Computed values

Heusler Co2FeSi was studied in DFT (r2SCAN), where its density equals 7.63 g/cm³, its energy above competing phases equals -54 meV/atom, its cohesive energy equals 5.11 eV/atom and its states at Fermi level equals 0.17 per eV per atom.

ordered Cs0.5Li0.5Cl (P4/nmm, No. 129) was studied in hybrid DFT (HSE06), where its theoretical band gap equals 6.49 eV.

K2NiF4-type La2NiO4 was studied in r2SCAN+U, where its volume equals 13.5 Å³ per atom. When it is measured, the volume is 13.52 Å³/atom (diffraction).

Mn4Co3Ni2Al6 (I4/mmm) was studied in DFT (r2SCAN), where its largest atomic moment equals 3.78 μB, its magnetisation equals 0.02 T and its size of the spin polarisation at Fermi level equals 1 %.